Calculated properties

We ran HSE06@PBE on the (110) surface of zinc-blende InP [F-43m] (6.2 Å film) and found that its electron affinity is 4.4 eV. Experimentally, it has an electron affinity of 4.4 eV ((110) face, derived from the photoelectric threshold).
We ran r2SCAN on Ca$_{2}$N [R-3m] and found that its average volume per atom is 24 Å^3/atom. Experimentally, it has a volume of 24.02 Å³/atom (298 K, diffraction).
When a (1 1 0)-oriented CrFeCoZn surface [F-43m] (thickness t = 8.2 Å) is calculated with PBEsol (remark: doubtful), the surface energy per unit area is 2.0 J m-2.
We ran HSE06@PBE on a neutral Al-on-Ga antisite (site 2 of 2) in Ga4AlSb5 [Cm] (30-atom cell) and found that its calculated largest gap near E$_{F}$ is 0.981 eV and its calculated energy separation between the highest filled and lowest empty states is 0.981 eV. As measured, Al0.2Ga0.8Sb (alloy, F-43m) has a band gap of 0.94 eV (300 K, cast ingot, p-type 8.6e17 to 2.8e18 cm-3, optical).
We ran rev-vdW-DF2 on TaSiC$_{2}$ [R3m] and found that its density of states within about 0.4 eV of the Fermi energy is 0.335 states/eV per atom.
We ran r2SCAN on Cr2Tl [I4/mmm] and found that its calculated band gap E$_{g}$ is 0.0 eV.
When Sn3SiO8 [C2] is calculated with r2SCAN, the average bond length from Sn to its 4 closest atoms is 2.052 Å.
When ZnSiSb2 [R3m] is calculated with r2SCAN+SOC (remark: doubtful: it includes the strain energy of another functional's geometry), the heat of formation is 0.1 eV atom⁻¹.
We ran HSE06@PBE on a (11-20)-oriented hexagonal CdS surface (thickness t = 6.3 Å) and found that its electron affinity is 3.9 eV. In the lab, CdS (P63mc) shows an electron affinity of 4.8 eV (single crystal, photoemission).
When HfZr2TiO8 [I-4] is calculated with MACE-MPA-0+D3(BJ) (machine-learned potential), the average volume per atom is 11 Å^3/atom.
When TaNb3N4 [Imm2] is calculated with SevenNet-0 (machine-learned potential) (remark: without LO-TO splitting), the highest Γ-point phonon frequency is 509 cm-1.
When Nb$_{2}$Sn$_{2}$S$_{5}$Se$_{3}$ [Cm] is calculated with LDA (remark: doubtful: the average over energy may be far from the value at the Fermi level itself, and can even change the other way), the density of states within about 0.4 eV of the Fermi energy is 0.377 states/eV per atom.
We ran r2SCAN on In$_{5}$GaTe$_{3}$Se$_{3}$ [Cm] and found that its calculated band gap E$_{g}$ is 0.8 eV.
When a P-on-Se substitution in BiSb$_{3}$SeTe$_{5}$ [R3m] (1/4 substitution) is calculated with r2SCAN+D3(BJ), the a-axis lattice constant is 4.238 Å, the length of lattice vector c is 61.08 Å, the mean dopant-site bond length (CN = 3) is 2.675 Å and the relative change in mean atomic volume is -1.640 %.
We ran WC on a (1 0 0)-oriented t-ZrO$_{2}$ surface (thickness t = 9.1 Å) (remark: doubtful: it includes the strain energy of another functional's geometry) and found that its surface energy per unit area is 1.5 J m-2. As measured, ZrO2 (tetragonal, P42/nmc) has a mean surface energy of 0.9 J/m² (nanostructure, surface enthalpy, nanocrystalline samples, area from XRD crystallite size, oxide melt solution calorimetry).
When neutral antisite P on the As sublattice in TaAsP [C2/m] (simulation box of 36 atoms) is calculated with r2SCAN, the density of states within about 0.4 eV of the Fermi energy is 0.114 states/eV per atom.
We ran PBEsol on a film, in (111) orientation, of Ni$_{3}$Fe (thickness ≈ 8 Å, Pt substituted for the outermost Ni) and found that its density of states within about 0.2 eV of the Fermi energy is 0.798 states/eV per atom and its largest local spin magnetic moment μ$_{spin}$ is 2.915 Bohr magnetons.
We ran PBE on Ba2TiNbO6 [P4/mmm] and found that its a-axis lattice constant is 4.075 Å and its length of lattice vector c is 8.143 Å.
We ran PBE on Cu$_{5}$NiSn$_{2}$ [Pmm2] and found that its a-axis lattice constant is 4.338 Å, its lattice constant b is 5.412 Å and its length of lattice vector c is 4.862 Å.
When an Au-on-Zn substitution in Zn$_{2}$SiO$_{4}$-II (1/8 substitution) is calculated with PET-OMat-S (machine-learned potential), the substitution energy E$_{sub}$ is 4.5 eV.
When a (001) film of FeSi (about 9 Å thick, with Ru for the outermost Fe) is calculated with PBE, the magnetic moment is 0.2 μB per atom.
When a (1 0 0)-oriented In$_{2}$BAs$_{3}$ surface [Imm2] (thickness t = 7.8 Å) is calculated with PBEsol, the surface energy per unit area is 0.4 J m-2.
When SrCu2S2 [I4/mmm] is calculated with BLYP, the average volume per atom is 19 Å^3/atom.
We ran PBE on LiCo3Fe3Ge4 [R3m] and found that its magnetic moment is 0.5 μB per atom.
When an atomically thin sheet of BiTaSe$_{4}$ [Cm] (1L) is calculated with PBE+D3(BJ), the mean distance to the closest neighbouring atom is 2.632 Å, the separation of the outermost nuclei along the surface normal is 3.479 Å, the a-axis lattice constant is 3.586 Å and the lattice constant b is 6.802 Å.
We ran SevenNet-l3i5+D3(BJ) (machine-learned potential) on an atomically thin sheet of Bi$_{2}$PCl$_{2}$I [Pmn2$_{1}$] (1L) and found that its cleaving energy is 0.3 J m-2.
We ran HSEsol on Al substituting for Si in Cs2SiSe3 [C2/m] (25% Al) (remark: doubtful: the moment doesn't fit the electron count, so bands are partly filled on this k-mesh) and found that its calculated largest gap near E$_{F}$ is 2.919 eV, its calculated energy separation between the highest filled and lowest empty states is 0.000 eV, its M$_{tot}$ per cell is 0.503 Bohr magnetons and its largest local spin magnetic moment μ$_{spin}$ is 0.215 Bohr magnetons.
We ran PBEsol on the (100) surface of Zn5SSe4 [I-4m2] (7.9 Å film) and found that its electron affinity is 3.8 eV.
We ran PET-OMat-S (machine-learned potential) on a Bi-on-Pb substitution (site 3 of 3) in Mg$_{3}$Pb$_{3}$S$_{5}$Se [P3m1] (1/12 substitution) and found that its substitution energy E$_{sub}$ is 0.8 eV.
We ran PBEsol on a Pb-on-Zr substitution in rock-salt ZrN (1/16 substitution) and found that its a-axis lattice constant is 4.591 Å, its mean dopant-site bond length (CN = 6) is 2.412 Å and its relative change in mean atomic volume is 2.603 %.
We ran PBEsol on a S-on-N substitution (site 4 of 4) in HfTi$_{2}$N$_{3}$ [P2/m] (1/12 substitution) (remark: doubtful: it includes the strain energy of another functional's geometry) and found that its substitution energy E$_{sub}$ is 2.9 eV.
When TiNb$_{3}$C$_{2}$N$_{2}$ [P3m1] is calculated with MS2, the density of states within about 0.4 eV of the Fermi energy is 0.508 states/eV per atom.